First-principles data

| Crystal | Space group | Case | Functional | Result | experiment |
|---|---|---|---|---|---|
| SnGeSb4Te8 | P2/m | +1.5% uniaxial strain along [100] | rev-vdW-DF2 | a 7.634 angstrom; cell parameter along the b axis 4.313 angstrom; lattice parameter c 13.85 angstrom; D_calc 6.286 g/cm³; average distance from each atom to its closest neighbor 3.036 angstrom; shortest bond length from Sb to its first coordination sphere 3.018 angstrom | - |
| orthorhombic ordered Hf0.75Zr0.25O2 | Amm2 | -1.6% uniaxial strain along [100] | GGA-PBEsol | a 3.515 angstrom; cell parameter along the b axis 7.212 angstrom; lattice parameter c 10.31 angstrom; D_calc 9.588 g/cm³; average distance from each atom to its closest neighbor 2.067 angstrom; shortest bond length from Zr to its first coordination sphere 2.059 angstrom | - |
| rhombohedral ordered In0.75Ga0.25As | R3m | - | r²SCAN | a 4.244 angstrom; lattice parameter c 41.65 angstrom; D_calc 5.473 g/cm³; average distance from each atom to its closest neighbor 2.570 angstrom; shortest bond length from Ga to its first coordination sphere 2.454 angstrom; distance from gallium to the furthest atom in its first coordination sphere 2.558 angstrom | - |
| hexagonal HfCd2 | P6_3/mmc | -2% biaxial strain in the (0001) plane | GGA-PBEsol | a 5.482 angstrom; lattice parameter c 9.057 angstrom; D_calc 11.36 g/cm³; average distance from each atom to its closest neighbor 2.867 angstrom; shortest bond length from Cd to its first coordination sphere 2.661 angstrom; distance from cadmium to the furthest atom in its first coordination sphere 3.238 angstrom | - |
| Ta4Nb4SiCN4 | C222 | -4.5% biaxial strain in the (001) plane | GGA-PBEsol | a 6.023 angstrom; cell parameter along the b axis 8.455 angstrom; lattice parameter c 6.665 angstrom; D_calc 11.66 g/cm³; average distance from each atom to its closest neighbor 2.083 angstrom; shortest bond length from C to its first coordination sphere 2.096 angstrom | - |
| cubic lanthanum orthoferrite | - | at 2 GPa | GGA-PBE | a 3.862 angstrom; D_calc 6.999 g/cm³; average distance from each atom to its closest neighbor 2.091 angstrom | LaFeO3 (perovskite, Pnma) at ambient pressure: density = 6.631 g/cm³ (from unit-cell volume) |
| pyrite iridium ditelluride | - | +3% uniaxial strain along [111] | GGA-PBE | a 6.568 angstrom; D_calc 10.50 g/cm³; average distance from each atom to its closest neighbor 2.692 angstrom; shortest bond length from Ir to its first coordination sphere 2.679 angstrom; distance from iridium to the furthest atom in its first coordination sphere 2.744 angstrom; strain averaged over the two transverse directions -0.890 % | unstrained IrTe2 (P-3m1): density = 10.3 g/cm³ (X-ray density); unstrained IrTe2 (Pa-3): a = 6.432 Å (powder) |
| 211 MAX phase Nb2AlC | - | +0.75% biaxial strain in the (0001) plane | GGA-PBE | a 3.139 angstrom; lattice parameter c 13.85 angstrom; D_calc 6.317 g/cm³; average distance from each atom to its closest neighbor 2.362 angstrom; shortest bond length from Nb to its first coordination sphere 2.191 angstrom; distance from niobium to the furthest atom in its first coordination sphere 2.191 angstrom | unstrained Nb2AlC (P63/mmc): a = 3.107, c = 13.888 Å (polycrystal, aluminium-poor samples), density = 6.44 g/cm³ (ceramic) |
| tetragonal Cu2SiO4 | I4_1/amd | +1.6% biaxial strain in the (001) plane | GGA-PBE | a 5.478 angstrom; lattice parameter c 10.55 angstrom; D_calc 4.599 g/cm³; average distance from each atom to its closest neighbor 1.748 angstrom; shortest bond length from O to its first coordination sphere 1.662 angstrom; distance from oxygen to the furthest atom in its first coordination sphere 1.662 angstrom | - |
| trigonal TiSn2S4Se2 | P-3m1 | +0.8% biaxial strain in the (0001) plane | PBE+D3(BJ) | a 3.667 angstrom; lattice parameter c 17.30 angstrom; D_calc 4.710 g/cm³; average distance from each atom to its closest neighbor 2.572 angstrom; shortest bond length from Sn to its first coordination sphere 2.585 angstrom; distance from tin to the furthest atom in its first coordination sphere 2.682 angstrom | - |
| rhombohedral PdAu | R-3m | +1.2% uniaxial strain along [1-100] | GGA-PBE | a 2.903 angstrom; lattice parameter c 13.93 angstrom; D_calc 15.00 g/cm³; average distance from each atom to its closest neighbor 2.857 angstrom; shortest bond length from Pd to its first coordination sphere 2.857 angstrom; distance from palladium to the furthest atom in its first coordination sphere 2.903 angstrom | - |
| monoclinic Fe2NiP2O8 | P2_1/c | - | PBE+U | a 6.097 angstrom; cell parameter along the b axis 4.773 angstrom; lattice parameter c 10.53 angstrom; β (conventional cell) 90.40 ° | a = 5.99, b = 4.732, c = 10.363 Å (powder, 295 K, Guinier X-ray diffraction, on the paper's own axes) |
| tetragonal Hf4CN3 | I4/mmm | at 8 GPa | r²SCAN | a 4.498 angstrom; lattice parameter c 9.026 angstrom; D_calc 13.97 g/cm³; average distance from each atom to its closest neighbor 2.235 angstrom; shortest bond length from Hf to its first coordination sphere 2.212 angstrom; distance from hafnium to the furthest atom in its first coordination sphere 2.301 angstrom | - |
| monoclinic Cd3Se3O10 | P2_1 | -3% biaxial strain in the (010) plane | GGA-PBEsol | a 8.140 angstrom; cell parameter along the b axis 5.501 angstrom; lattice parameter c 10.42 angstrom; D_calc 5.517 g/cm³; average distance from each atom to its closest neighbor 1.797 angstrom; shortest bond length from O to its first coordination sphere 1.654 angstrom | Cd3Se3O10 (P21): a = 8.303, b = 5.338, c = 10.848 Å (diffraction, on the paper's own axes) |
| orthorhombic LaTe3 (lanthanum tritelluride) | Cmcm | +1% uniaxial strain along [010] | PBE+D3(BJ) | a 4.376 angstrom; cell parameter along the b axis 26.27 angstrom; lattice parameter c 4.368 angstrom; D_calc 6.901 g/cm³; average distance from each atom to its closest neighbor 3.161 angstrom; shortest bond length from Te to its first coordination sphere 3.091 angstrom | LaTe3 (Cmcm): a = 4.404, c = 4.421 Å (single crystal, synchrotron X-ray diffraction, on the paper's own axes); unstrained LaTe3 (orthorhombic (pseudotetragonal), Cmcm): density = 6.88 g/cm³ |
| orthorhombic B4N3P | Imm2 | - | PBE+D3(BJ) | a 2.671 angstrom; cell parameter along the b axis 13.17 angstrom; lattice parameter c 4.726 angstrom; D_calc 2.322 g/cm³; average distance from each atom to its closest neighbor 1.513 angstrom | - |